{"compound": "Fe2Pt3Ni3", "space_group": "P4mm", "system": "+2% biaxial strain in the (001) plane", "method": "DFT (PBEsol)", "net magnetization [μ_B/atom]": 1.14}
{"compound": "L10 FePt", "space_group": "P4/mmm", "system": "at 5 GPa", "experimental value": "FePt (P4/mmm) at ambient pressure: net moment 1.7 μB/atom", "method": "r2SCAN meta-GGA", "net magnetization [μ_B/atom]": 1.75}